Computed values

formula; symmetry; method; remark; volume [Å³ per atom]; experimental value
K2O2 (potassium peroxide); Cmce; vdW-DF3-opt2; -; 18.6; volume 19.10 Å³/atom (diffraction)
Ca4GdO(BO3)3; Cm; r²SCAN; -; 12.5; volume 12.49 Å³/atom (diffraction)
In2Li2GeS6; Cc; PBE+D3; -; 22.0; volume 22.29 Å³/atom (296 K, diffraction)
orthorhombic zinc silicon nitride; Pna21; r²SCAN; -; 10.3; -
pyrite-type zinc disulfide; -; BLYP; -; 19.4; -
cubic rubidium hexabromostannate; -; AM05; -; 36.2; -
RuGa2; Fddd; BLYP; -; 15.3; -
Bi2Sr2O5; Pnma; RPBE; it relaxed far from the starting structure; 25.7; -